Compound  Symmetry  System  experimental value  Theory  Remark  Result
3R-WS2  R3m  -1.2% biaxial strain in the (0001) plane  -  vdW-DF-C09  -  me* 0.48 mₑ
Hg6SSe2Te3  P3m1  +1.8% shear strain between [0001] and [1-100]  -  PET-OMat-S (machine-learned potential)  -  strain energy 0.382 meV atom⁻¹; τ_shear 0.209 GPa
FH3HgMg  Amm2  at 2 gigapascals  -  DFT (PBE)  -  V/N 11.9 Å^3/atom
AlB2-type Ni2Th  -  -  a = 3.965, c = 3.856 Å (diffraction)  DFT (PBEsol)  -  mass density 10.98 g cm⁻³; average distance from each atom to its closest neighbor 2.558 Å; a 4.060 Å; c 3.700 Å; average of the 3 shortest interatomic distances from the Ni site 2.344 Å
matlockite-type BaFI  P4/nmm  +1.6% uniaxial strain along [100], other dimensions held  -  DFT (PBEsol)  doubtful  hole eff. mass (directional harmonic avg.) 0.897 mₑ
La6AgIn  P-6m2  -  -  DFT (PBEsol)  -  G_Hill 13.34 GPa; modulus of elasticity (Hill average) 36.21 GPa; elastic tensor component C11 64.63 GPa; elastic tensor component C12 34.97 GPa; elastic tensor component C13 27.05 GPa; elastic tensor component C33 71.78 GPa
C2Nb3  P6_3/mmc  -  -  DFT (PBE)  -  calculated VBM–CBM gap 0.00 eV
RuCo3NiSi10  Imm2  +2% biaxial strain in the (001) plane  -  SevenNet-l3i5 (machine-learned potential)  doubtful: it relaxed to a cell whose proportions differ from the given one's by over 8%  V/N 13.4 Å^3/atom
Mg3O8Zn5  Imm2  +1.5% (010) biaxial strain  -  rigid-ion Morse (force field)  -  strain energy 3.524 meV atom⁻¹; avg. in-plane stress (+ = tension) 3.023 GPa
face-centered cubic Ni  -  -  volume 10.94 Å³/atom (diffraction)  DFT (r2SCAN)  -  V/N 10.5 Å^3/atom
AgCuMn2Sb2  P-4m2  +1.5% biaxial strain in the (001) plane, other dimensions held  -  DFT (PBEsol)  -  net spin moment 0.00 μB/atom
N4Nb2TaZr  P-6m2  uniaxial ε_[0001] = +3%, ε⊥ = 0  -  rev-vdW-DF2  -  DOS within ~0.2 eV of EF 0.234 states/eV per atom; strain energy 18.32 meV atom⁻¹; σ (uniaxial, tension positive) 17.15 GPa
AsCCrTi  R3m  -  -  SevenNet-l3i5 (machine-learned potential)  -  formation energy per atom -0.61 eV atom⁻¹
GeSeSnTe  Pmm2  -0.75% (001) biaxial strain  -  PET-MAD-S 1.6 (machine-learned potential)  without LO-TO splitting  top zone-centre optical mode 171 1/cm
AlSb  -  sheet, +0.75% uniaxial strain in its plane, at right angles to a shortest lattice vector  -  DFT (PBEsol)  -  DOS within ~0.2 eV of EF 0.479 states/eV per atom; strain energy -0.721 meV atom⁻¹; σ2D (uniaxial, tensile positive) -0.277 N/m
GeO4Sn  Cmmm  -  -  DFT (PBE)  -  V/N 11.3 Å^3/atom